Benchmark for Mg3Pt (P63/mmc)

Volume: calculated: r²SCAN 18.93 Å³/atom | lab: 18.87 Å³/atom (diffraction)